DFT results

formula  space group  system  functional  remark  result  measured
FeF2  Pa-3  -  MS0  -  largest spin moment on one atom 3.742 μB  FeF2 (rutile, P42/mnm): ordered moment = 4.05 μB (powder, for Fe, neutron diffraction)
CuB2C8N8  C2/m  sheet, 2 layers  r2SCAN+D3(BJ)-ATM  -  largest spin moment on one atom 0.752 μB  -
vanadium cadmium bromide V2CdBr6  C2/m  two-dimensional crystal, 1 layer  r2SCAN+D3(BJ)-ATM  not the ground state  largest spin moment on one atom 2.709 μB  -
SrCu2B2O6  I4/mcm  -  r2SCAN meta-GGA  not the ground state  largest spin moment on one atom 0.671 μB  -
Mg15PTe16  R3m  -  DFT-LDA  -  largest spin moment on one atom 0.254 μB  -
copper tantalum oxide CuTa2O6  Imm2  (1 0 0) slab, 8.5 Å film  HSE06 hybrid DFT  -  largest spin moment on one atom 0.732 μB  -
zirconium titanium vanadium sulfide Zr2TiVS8  P-3m1  neutral titanium on the zirconium site, 36-atom cell  rVV10  doubtful: the cells may differ in a second way, such as a distortion that only some of them made, so their differences needn't come from the stated change  largest spin moment on one atom 1.221 μB  -
Bi2Ge3O9  P63/m  rhenium substituting for bismuth, 1 in 4  r2SCAN meta-GGA  doubtful: two programs disagree under PBEsol  largest spin moment on one atom 1.165 μB  -
Tl2MnCl2Br4 (1 0 1) surface  I4/mmm  22.8 Å film  HSE06 hybrid DFT  -  largest spin moment on one atom 3.389 μB  -
BaPbUCoO6  F-43m  -  HSE06 hybrid DFT  -  largest spin moment on one atom 2.632 μB  -
6H-BaRuO3  P63/mmc  manganese substituting for ruthenium (site 2 of 2), 1 in 6  r2SCAN meta-GGA  -  largest spin moment on one atom 2.551 μB  -
yttrium nickel fluoride YNiF5  C2/c  (1 0 0) slab, 8.1 Å film  r2SCAN+rVV10  not the ground state  largest spin moment on one atom 1.738 μB  -
V2AgO6  P-1  (100) surface, 10.4 Å film  PBEsol+U  -  largest spin moment on one atom 0.396 μB  -
titanium vanadium oxide Ti3VO8  Immm  -  r2SCAN meta-GGA  -  largest spin moment on one atom 0.972 μB; energy of mixing from VO2 and TiO2 in the Pnnm structure 16.97 meV/atom  -
magnesium copper oxide Mg5CuO6  C2/m  silver substituting for copper, 1 in 4  r2SCAN meta-GGA  -  largest spin moment on one atom 0.673 μB  -
LaRuSbO6  P312  -  sX-LDA  -  largest spin moment on one atom 1.788 μB  -
sodium terbium sulfide NaTbS2  R-3m  -  PBEsol+SOC  -  largest spin moment on one atom 5.712 μB; largest orbital moment on one atom, in size 1.313 μB  -
scandium manganese gallium carbide Sc2Mn2Ga2C  C2/m  (0 1 0) slab, 8.2 Å film  r2SCAN meta-GGA  doubtful  largest spin moment on one atom 3.268 μB  -
indium cadmium gallium fluoride InCdGaF6  P312  neutral interstitial fluorine, 27-atom cell  r2SCAN meta-GGA  doubtful  largest spin moment on one atom 0.220 μB  -
BaCoS2O8  C2/m  -  WC  -  largest spin moment on one atom 2.567 μB  -
FeMoO4Cl  P4/nmm  sheet, 1 layer  optB88-vdW  not the ground state  largest spin moment on one atom 3.829 μB  -
barium strontium vanadium oxide Ba3SrV2O8  Amm2  -  vdW-DF  doubtful: the result may owe much to the strain of another method's geometry  largest spin moment on one atom 0.893 μB  -
Li2FeBr4  Cmmm  -  LAK  -  largest spin moment on one atom 3.599 μB  -
intermetallic ScTi5Co6 (0 0 1) surface  Immm  6.3 Å film  DFT (PBEsol)  -  largest spin moment on one atom 0.000 μB  -